{"formula": "ordered MgHf0.5Zr0.5O3", "sg": "P4/mmm, #123", "xc": "DFT (PBE)", "remark": "doubtful", "hole effective mass (harmonic mean over directions) [m₀]": 1.870}
{"formula": "GeMn2MoO7", "sg": "Cm, #8", "xc": "r2SCANh", "total magnetic moment per atom [μB/atom]": 0.91}
{"formula": "ZrSe2", "case": "sheet", "xc": "optB88-vdW", "electron affinity χ [eV]": 5.28}
{"formula": "LuInGa2O6", "sg": "P-3m1", "xc": "DFT (PBEsol)", "D_calc [g/cm^3]": 7.490, "mean nearest-neighbour (NN) spacing [Å]": 1.988, "cell parameter a [Å]": 3.372, "cell length c [Å]": 11.82, "average nearest-neighbor distance at the 6-coordinate Lu site [Å]": 2.193}
{"formula": "O8SiWY2", "sg": "I-4, #82", "case": "uniaxially strained by +1.5% along [001]", "xc": "DFT (PBEsol)", "remark": "doubtful", "hole effective mass (harmonic mean over directions) [m₀]": 1.971}
{"formula": "MnO2", "sg": "Pnnm, #58", "case": "uniaxially strained by +2% along [001]", "xc": "MACE-MPA-0 (machine-learned potential)", "remark": "doubtful", "cell volume per atom [Å³ per atom]": 9.9, "experiment": "unstrained MnO2 (P42/mnm): volume = 9.25 Å³/atom (diffraction)"}
{"formula": "GeN4PbSi", "sg": "Pm, #6", "xc": "PET-OMAD-S+D3(BJ) (machine-learned potential)", "formation energy [eV atom⁻¹]": -0.03}
{"formula": "CsFGeI2", "sg": "Pm, #6", "xc": "optB88-vdW", "remark": "doubtful", "hole effective mass (harmonic mean over directions) [m₀]": 0.292}
{"formula": "BiCuOTe", "sg": "P4/nmm, #129", "case": "-1% equibiaxial strain in (001)", "xc": "MS2", "remark": "doubtful", "average DOS within approximately ±0.2 eV of the Fermi level [states/eV per atom]": 0.081}
{"formula": "CNTi2V2", "sg": "C2/m, #12", "case": "(001) in-plane biaxial strain of +1%, no out-of-plane cell relaxation", "xc": "DFT (r2SCAN)", "mean nearest-neighbour (NN) spacing [Å]": 2.034, "shortest bond length from N to its first coordination sphere [Å]": 2.006, "distance from N to its farthest first-shell neighbor [Å]": 2.083}
{"formula": "SrNiF4", "sg": "Cmc21", "xc": "PBE+U", "formation energy [eV atom⁻¹]": -3.28}
{"formula": "L12 FeNi3", "sg": "Pm-3m", "xc": "revPBE", "DOS at EF [states/eV per atom]": 0.822, "average Fermi velocity [10⁵ m/s]": 2.855, "DOS spin polarization near EF [%]": -61.70, "largest local magnetic moment (spin contribution) [μ_B]": 2.963, "experiment": "ordered moment = 2.97 μB (Cu3Au type, for Fe, ordered, neutron diffraction)"}
{"formula": "GeNiPdSi", "sg": "Pm, #6", "xc": "SevenNet-0 (machine-learned potential)", "bulk modulus B [GPa]": 140}
{"formula": "B5P6Sc", "sg": "Amm2, #38", "xc": "GFN1-xTB (tight binding)", "cell volume per atom [Å³ per atom]": 15.4}
{"formula": "Al4Cu2NiPt", "sg": "Pmmm, #47", "xc": "r2SCAN+rVV10", "average DOS within approximately ±0.2 eV of the Fermi level [states/eV per atom]": 0.226}
{"formula": "ordered W0.25Mo0.75N", "sg": "P-3m1, #164", "case": "+3% equibiaxial strain in (0001)", "xc": "optB88-vdW", "average DOS within approximately ±0.2 eV of the Fermi level [states/eV per atom]": 0.416}
{"formula": "NbO4V", "sg": "Pmma, #51", "xc": "DFT-LDA", "average DOS within approximately ±0.4 eV of the Fermi level [states/eV per atom]": 0.447, "DOS spin polarization near EF [%]": 42.20, "largest local magnetic moment (spin contribution) [μ_B]": 1.409}
{"formula": "In2TeSe", "case": "sheet, -1% uniaxial strain in its plane, at right angles to a shortest lattice vector", "xc": "SevenNet-l3i5 (machine-learned potential)", "minimum optical phonon frequency ω_min at the Γ point (imaginary modes negative) [1/cm]": 26.71}
{"formula": "ordered Sn0.5Si0.5O2", "sg": "P21, #4", "case": "-1.5% equibiaxial strain in (010)", "xc": "rigid-ion Morse (force field)", "remark": "doubtful: it relaxed to a cell whose proportions differ from the given one's by over 8%", "ΔE vs. the undeformed cell [meV atom⁻¹]": 1.034, "⟨σ∥⟩ (tension positive) [GPa]": -0.810}
{"formula": "ordered PbZr0.5Ti0.5O3", "sg": "P4mm, #99", "xc": "DFT (r2SCAN)", "cell volume per atom [Å³ per atom]": 13.8}
{"formula": "ordered Hf0.5Zr0.25Ti0.25N", "sg": "P2/m, #10", "case": "-1% equibiaxial strain in (001)", "xc": "optB88-vdW", "average DOS within approximately ±0.2 eV of the Fermi level [states/eV per atom]": 0.389}
{"formula": "C3N4Ti7", "sg": "I4mm, #107", "case": "P = 3 GPa", "xc": "DFT (PBEsol)", "cell parameter a [Å]": 2.988, "cell length c [Å]": 29.64, "D_calc [g/cm^3]": 5.359, "mean nearest-neighbour (NN) spacing [Å]": 2.103, "shortest bond length from N to its first coordination sphere [Å]": 2.086, "distance from N to its farthest first-shell neighbor [Å]": 2.135}
{"formula": "In2P3Tl", "sg": "P3m1, #156", "case": "+4.5% [1-100] uniaxial strain, lateral dimensions fixed", "xc": "SevenNet-l3i5 (machine-learned potential)", "ΔE vs. the undeformed cell [meV atom⁻¹]": 14.63, "uniaxial tensile stress (negative in compression) [GPa]": 3.727}
{"formula": "ordered Sc0.5Al0.5N", "sg": "P4/mmm, #123", "xc": "DFT (PBEsol)", "computed minimum direct band gap [eV]": 0.574}